First-principles data

Formula & Symmetry & Functional & Bulk modulus [GPa] & Elastic shear modulus [GPa] & Young's modulus [GPa] & expt. \\
\hline
rhombohedral Ba$_3$BiN & #160 & r2SCAN+rVV10 & 36 & 13 & 36 & - \\
barium thorium palladium phosphide (BaTh2Pd3P3) & P-6m2, No. 187 & r2SCAN & 105 & 40 & 106 & - \\
calcium niobium nitride (CaNbN2) & R-3m, No. 166 & r2SCAN & 206 & 147 & 357 & - \\
ScZr & Pmmn & r2SCAN & 75 & 38 & 98 & - \\
tetragonal lead tetrafluoroberyllate & #88 & r2SCAN & 83 & 14 & 38 & - \\
trigonal Sc$_2$PBr$_2$ & #164 & r2SCAN+rVV10 & 38 & 23 & 57 & - \\
monoclinic Na$_2$Be$_3$Al$_2$F$_{14}$ & #4 & r2SCAN+rVV10 & 27 & 31 & 68 & - \\
cubic TiTaOs$_2$ & #225 & r2SCAN & 286 & 123 & 324 & - \\
rhombohedral potassium tin tribromide & #161 & r2SCAN+rVV10 & 12 & 2 & 6 & - \\
TiBeC & P-6m2 & r2SCAN & 232 & 219 & 500 & - \\
orthorhombic ThIr & #63 & r2SCAN & 139 & 21 & 61 & - \\
tetragonal strontium tetrafluoroborate & #87 & r2SCAN+rVV10 & 20 & 13 & 32 & - \\
cubic perovskite RbPaO$_3$ & - & r2SCAN & 143 & 71 & 183 & - \\
zircon-type LuPO4 & I41/amd & r2SCAN & 162 & 76 & 196 & bulk modulus 184 GPa (powder, high-pressure X-ray diffraction), shear modulus 73.3 GPa (Hill average of elastic constants measured by Brillouin scattering), Young's modulus 192.1 GPa (Hill average of elastic constants measured by Brillouin scattering) \\
tetragonal MoReB$_2$ & #109 & r2SCAN & 348 & 151 & 396 & - \\
K3BaSbTe & P-6m2 & r2SCAN+rVV10 & 22 & 11 & 29 & - \\